Simulation summary

compound  space group  case  experiment  theory  remark  result
rhombohedral YAgF4  R-3m  (11-20) slab, d_slab = 7.9 Å  -  hybrid DFT (HSE06)  -  electron affinity χ 2.87 eV
spinel MgRh2O4  Fd-3m  In substituting for Mg, 1 in 8  -  DFT (PBE)  -  calculated largest energy gap near the Fermi level 0.239 eV; calculated E_gap (HOMO-LUMO) 0.000 eV
ZrO2  P42/nmc  H substituting for O, 1 in 16  -  DFT (PBEsol)  -  energy of substitution 5.55 eV
MoTe2  -  arsenic substitutional on tellurium in a sheet, dopant: As, 4.17%  -  DFT (PBEsol)  doubtful  vacuum work function 5.04 eV
monoclinic TaNbP2  Pc  neutral phosphorus vacancy defect (site 1 of 2), 32-atom supercell, referenced to the pure elements  -  DFT (PBEsol)  -  E_f 4.57 eV
NaLi2S3  Amm2  -  -  PBE+D3(BJ)  doubtful: it includes the strain energy of another functional's geometry  mixing energy relative to NaS and LiS in the P-62m structure 42.39 meV per atom
rhombohedral AlBN2  R3m  (11-20) slab, d_slab = 4.3 Å  -  HSE06@PBE  -  electron affinity χ 3.27 eV
hexagonal ZrSSe  P-6m2  neutral selenium on the sulfur site, 24-atom simulation cell  -  DFT-LDA  -  DOS within ~0.4 eV of E_F 0.295 states/eV per atom
trigonal PtPI  P3m1  2D sheet, 2-layer  -  PBE+D3(BJ)  doubtful  z_max − z_min of the atomic positions 8.423 Å
rhombohedral Sb2SeTe2  R3m  -  Sb2SeTe2 (alloy, R-3m): band gap 0.42 eV (98 K, FTIR)  LDA (VWN)  -  calculated min. direct gap 0.194 eV
monoclinic FeMoSi2  P2_1  (001) slab, d_slab = 4.7 Å  -  DFT (PBE)  -  net magnetization 0.64 Bohr magnetons per atom
orthorhombic AgAuO  Cmme  neutral silver on the gold site, 24-atom supercell, referenced to the pure elements  -  DFT (r2SCAN)  -  E_f -0.10 eV